Computed values

According to SevenNet-0 (machine-learned potential), wurtzite SiGe (space group P63mc) has a Hill-averaged shear modulus GH of 32.42 GPa, a VRH Young's modulus of 85.29 GPa and a ΔE relative to P3m1 of 2.12 meV atom⁻¹. According to GGA-PBE, tetragonal CsY2CAs (space group P4mm) has a compression modulus of 25 GPa. At the GGA-PBEsol level, tetragonal PbSiC2 (space group P-4m2) shows an average electron effective mass of 0.33 m_e. According to PBE0@PBE, tetragonal Mg2ZnO3 (space group I4/mmm) (+1.6% biaxial strain in the (001) plane, other dimensions held) has a theoretical energy band gap of 4.89 eV. According to GGA-PBE, monoclinic ScAlIn2N4 (space group P2/m) (+1% biaxial strain in the (001) plane) (remark: doubtful) has a mean high-frequency relative permittivity of 9.092. At the PET-OMAD-S (machine-learned potential) level, SnSi5 (space group P3m1) shows a compression modulus of 76 GPa. According to DFT-LDA, hexagonal Cs2YAsSe (space group P-6m2) (+2% biaxial strain in the (0001) plane, other dimensions held) has an average nearest-neighbor distance ⟨dNN⟩ of 3.111 angstrom, a shortest As nearest-neighbour distance of 2.753 angstrom and a maximum distance from As to its first-shell neighbors of 2.753 angstrom. At the GGA-PBE level, orthorhombic TiSi (titanium monosilicide) (space group Cmmm) (+2% biaxial strain in the (001) plane) shows a cell volume per atom of 14.9 A^3/atom. At the GGA-PBE level, EuZn2CSe (space group P3m1) (-3% biaxial strain in the (0001) plane) shows a maximum local spin moment of 6.564 μ_B, a strain energy Es of 14.85 meV atom⁻¹ and a mean in-plane stress σ∥ (positive = tensile) of -4.508 GPa. At the HSE level, cubic Y2CoTiO6 (space group Fm-3m) (remark: doubtful: the run may have ended in a false, metastable or unconverged electronic or spin state) shows a maximum local spin moment of 0.800 μ_B. In experiments on Ni3B (Pnma) at ambient pressure, the volume is 9.48 Å³/atom (293 K, diffraction). At the r²SCAN level, orthorhombic Ni3B (trinickel boride) (space group Pnma) (at 12 GPa) shows a cell volume per atom of 8.8 A^3/atom. In the lab, unstrained HfO2 (monoclinic, P21/c) shows a band gap of 5.7 eV. At the HSE06@PBE level, baddeleyite-type hafnium dioxide (+2% biaxial strain in the (001) plane) shows a theoretical energy band gap of 5.77 eV. At the PBE+U level, hexagonal Ba3CaV2O9 (space group P63/mmc) shows a unit-cell parameter a of 5.882 angstrom and a unit-cell parameter c of 14.64 angstrom. At the GGA-PBEsol level, tetragonal MoCoNi (space group I4mm) shows an enthalpy of formation of 0.05 eV/atom. At the optB88-vdW level, SbVSe4 (space group P-6m2) (remark: doubtful) shows a D(EF) of 0.355 states/eV per atom. At the GGA-PBE level, In2MnFeO6 (space group R3) (on the lattice of Bi2MnFeO6) shows an average nearest-neighbor distance ⟨dNN⟩ of 2.070 angstrom and a mean distance between the indium site and the 6 closest atoms of 2.273 angstrom. According to DFT-LDA, orthorhombic Sn2SiGe3 (space group Imm2) (+1% biaxial strain in the (001) plane) has a cell volume per atom of 25.2 A^3/atom. At the GGA-PBEsol level, tetragonal GeSiS4 (space group I-4) (+2% biaxial strain in the (001) plane) shows a strain component in the direction normal to (001) of -2.176 %. According to r²SCAN, tetragonal ZnN2 (space group I4/mmm) has a mean density of states in a window of roughly ±0.2 eV centred on EF of 0.511 states/eV per atom and a Fermi velocity averaged over the Fermi surface of 5.950 10⁵ m/s. According to PET-OMAD-S (machine-learned potential), tetragonal TiTaAl2 (space group P4/mmm) has a compression modulus of 128 GPa. At the SevenNet-l3i5 (machine-learned potential) level, tetragonal Ca2In3As3 (space group P4mm) (+1% uniaxial strain along [110]) shows a strain energy Es of 0.095 meV atom⁻¹ and a uniaxial stress (tension positive) of 0.113 GPa. At the MACE-MPA-0 (machine-learned potential) level, NiSi2 (space group Fm-3m) (-1.5% uniaxial strain along [110]) shows a strain energy Es of 1.353 meV atom⁻¹ and a uniaxial stress (tension positive) of -2.135 GPa. At the r²SCAN level, cubic Cd4SnSiO8 (space group F-43m) shows an enthalpy of formation of -1.69 eV/atom. At the GGA-PBEsol level, hexagonal NbCo (space group P-6m2) shows a mean density of states in a window of roughly ±0.2 eV centred on EF of 1.261 states/eV per atom, a Fermi velocity averaged over the Fermi surface of 3.223 10⁵ m/s, a spin polarization near the Fermi level of -11.02 % and a maximum local spin moment of 0.697 μ_B.